We ran hybrid DFT (HSE06) on Tl<sub>3</sub>Cu<sub>2</sub>Br<sub>5</sub> [No. 155] and found that its calculated bandgap is 1.9 eV.
We ran DFT (r2SCAN) on LiBi<sub>3</sub>O<sub>4</sub>F<sub>2</sub> [No. 8] (without spin polarization) and found that its calculated bandgap is 2.7 eV.
When Ca<sub>2</sub>PN<sub>3</sub> [No. 64] is calculated with hybrid DFT (HSE06), the calculated bandgap is 3.9 eV.
When Cs<sub>2</sub>Al<sub>2</sub>Sb<sub>2</sub>O<sub>7</sub> [No. 164] is calculated with hybrid DFT (HSE06), the calculated bandgap is 4.7 eV.
We ran DD-r²SCANH with spin-orbit coupling on Cs<sub>2</sub>LiAcBr<sub>6</sub> [No. 225] and found that its calculated bandgap is 7.0 eV.
We ran DFT (r2SCAN) on AlPS<sub>4</sub> (aluminium thiophosphate) [No. 112] and found that its calculated bandgap is 3.2 eV.
We ran DFT (r2SCAN) on Lu<sub>3</sub>Pt<sub>5</sub>Al<sub>6</sub> [No. 139] and found that its calculated bandgap is 0.0 eV.
We ran hybrid DFT (HSE06) on BaYCuS3 [Cmcm] and found that its calculated bandgap is 2.1 eV.
We ran DD-RSH-CAM with spin-orbit coupling on Sr<sub>2</sub>HfO<sub>4</sub> [No. 14] and found that its calculated bandgap is 7.1 eV.
We ran DFT (r2SCAN) on LiSrInN<sub>2</sub> [No. 156] and found that its calculated bandgap is 0.5 eV.
We ran hybrid DFT (HSE06) on Rb2AuInI6 [Cm] and found that its calculated bandgap is 2.1 eV.
When Ca<sub>2</sub>CoFeO<sub>6</sub> [No. 2] is calculated with hybrid DFT (HSE06), the calculated bandgap is 0.8 eV.
When NaCuZrS<sub>3</sub> [No. 63] is calculated with hybrid DFT (HSE06), the calculated bandgap is 1.4 eV. When it is measured, the band gap is 1.4 eV (powder, diffuse reflectance).
When LiFePt2 [I4/mmm] is calculated with DFT (r2SCAN), the calculated bandgap is 0.0 eV.
When CuScSnSe<sub>3</sub> [No. 63] is calculated with DFT (r2SCAN), the calculated bandgap is 0.9 eV.
When Co<sub>2</sub>PoI<sub>5</sub> [No. 1] is calculated with hybrid DFT (HSE06), the calculated bandgap is 1.2 eV.
We ran hybrid DFT (HSE06) on TlAl<sub>3</sub>Te<sub>5</sub> [No. 4] and found that its calculated bandgap is 1.5 eV.
When RbGaS<sub>3</sub> [No. 14] is calculated with hybrid DFT (HSE06), the calculated bandgap is 3.5 eV.
When Sb<sub>3</sub>O<sub>6</sub>TeCl [No. 8] is calculated with hybrid DFT (HSE06), the calculated bandgap is 3.8 eV.
We ran hybrid DFT (HSE06) on Ba<sub>2</sub>SnTeS<sub>2</sub> [No. 8] and found that its calculated bandgap is 1.0 eV.
We ran hybrid DFT (HSE06) on MnF<sub>3</sub> (manganic fluoride) [No. 12] and found that its calculated bandgap is 3.1 eV.
We ran hybrid DFT (HSE06) on Li3LaBi2 [P-3m1] and found that its calculated bandgap is 0.3 eV.
When CsNaLa2O4 [Pm] is calculated with hybrid DFT (HSE06), the calculated bandgap is 4.2 eV.
When LuThO2N [P3m1] is calculated with hybrid DFT (HSE06), the calculated bandgap is 4.3 eV.